Calculations on Al5Hg2Zr (space group Pmma) with r2SCAN yield a net magnetization of 0.0 μB per atom. With r2SCAN, we obtain for Ir2Ru4Pt3Cu3O24(010) (space group Immm) (slab: large) an energy of adsorption of H2O (r²SCAN meta-GGA) of -1.43 eV, an energy of adsorption of NH3 (r²SCAN meta-GGA) of -2.27 eV and a r2SCAN adsorption energy difference (H2O minus NH3) of 0.84 eV. With PBEsol, we obtain for Pt2PdLa (space group R-3m) a volume per atom of 19 Å³ per atom. Calculations on Al25Cu6Co21Ge2 (space group R-3m) with r2SCAN yield a modulus of rigidity of 99 GPa and an E of 247 GPa. With r2SCANh, we obtain for rhombohedral AlBiO3 (space group R3c) an E_form of -2.3 eV atom⁻¹. Calculations on In3SbSe3 (space group P3m1) with HSE06 yield a calculated minimum direct band gap of 0.66 eV and a calculated band gap with SOC of 0.39 eV. With r2SCAN, we obtain for Ti4CaSiN3 (space group P4/nmm) (remark: the magnetic order is undecided) a net magnetization of 0.0 μB per atom. Calculations on Ba3ThS7 (space group Imm2) with r2SCAN+rVV10 yield a net magnetization of 0.0 μB per atom. Calculations on the (10-11) surface of TbIr3B2 (space group P6/mmm) with r2SCAN yield an E_surf of 1.9 J/m^2. With r2SCAN, we obtain for Zn3Ag4(001) (space group I4/mmm) an E_surf of 1.0 J/m^2. Calculations on Ga3Ru (space group P42/mnm) with r2SCAN yield a net magnetization of 0.0 μB per atom. Calculations on BeTa3B5 (space group Amm2) with r2SCAN yield a modulus of rigidity of 237 GPa and an E of 561 GPa. Calculations on BiKO3 (space group P-3c1) with HSE06 yield a calculated bandgap energy of 2.8 eV. In experiments on BiKO3 (phase not stated), the band gap is 2.04 eV. With HSE06, we obtain for Cd4Si2O7F2 (space group P21/c) a calculated bandgap energy of 3.8 eV. With HSE06, we obtain for Ta2Zn2CuN5 (space group Cmc21) a calculated bandgap energy of 2.9 eV. Calculations on Pd2K (space group Cmcm) with r2SCAN yield an E_form of -0.1 eV atom⁻¹. With PBEsol, we obtain for PbTi2B2 (space group P-6m2) a net magnetization of 0.0 μB per atom. With r2SCAN, we obtain for TaK3F8 (space group P63mc) a calculated minimum direct band gap of 4.39 eV. With HSE06, as a correction to r2SCAN+rVV10, we obtain for the (10-1) surface of Ta2VO3(AsO4)3 (space group Cc) an E_vac − E_VBM (HSE06) of 9.95 eV. With HSE06, we obtain for SnH6C2P2O6 (space group P31c) a calculated bandgap energy of 6.6 eV. With r2SCAN, we obtain for P2O5 (space group C2/c) a net magnetization of 0.0 μB per atom. Calculations on Ag2GeO3 (space group Cmc21) with r2SCAN+rVV10 yield a net magnetization of 0.0 μB per atom. With r2SCAN, we obtain for Ir3Ge2 (space group P-3m1) a volume per atom of 15 Å³ per atom. Calculations on Li2CdGeSe2S2 (space group Pmn21) with HSE06+D3 yield a volume per atom of 22 Å³ per atom. With r2SCAN, we obtain for Ir2Sc6O(110) (space group P21/c) a work function of 3.2 eV. With r2SCAN, we obtain for wurtzite-stannite CdCu2GeS4 a volume per atom of 20 Å³ per atom. In the lab, it shows a volume of 19.85 Å³/atom (diffraction). With r2SCAN+rVV10, we obtain for Bi3NaO3SICl (space group P21/m) a volume per atom of 21 Å³ per atom. With r2SCAN+rVV10, we obtain for HfCuF7 (space group P21) a density ρ of 5.93 g/cc, a formation energy with respect to competing phases of 50 meV/atom and a cohesive energy (E_coh) of 4.89 eV atom⁻¹. With r2SCAN, we obtain for Sn2Ir3Gd (space group P6mm) an E_form of -0.5 eV atom⁻¹. Calculations on ReMoO6 (space group Fm-3m) with r2SCAN yield a net magnetization of 0.0 μB per atom. Calculations on AlHf4NaSb2N2 (space group P63/mmc) with r2SCAN+rVV10 yield a modulus of rigidity of 49 GPa and an E of 128 GPa. Calculations on interstitial hydrogen in Zn4Sb2Te3 (space group P2221) with the study of a defect (r2SCAN+rVV10, against HSE06's band edges) yield an E_f(defect) at EF = (EV + EC)/2 for the most favorable chemical potentials of 1.28 eV.